Calculated properties

At the PBE0@PBE level, trigonal AgBaF6Ga (P312, trigonal) shows a theoretical energy band gap of 5.52 eV. At the DFT (LDA) level, trigonal GaInN2 (P3m1, trigonal) (uniaxial strain ∥ [0001]: +1.2%) shows a theoretical energy band gap of 0.27 eV. As measured, In0.5Ga0.5N (alloy, wurtzite, P63mc) has a band gap of 1.75 eV (film, 295 K, optical absorption).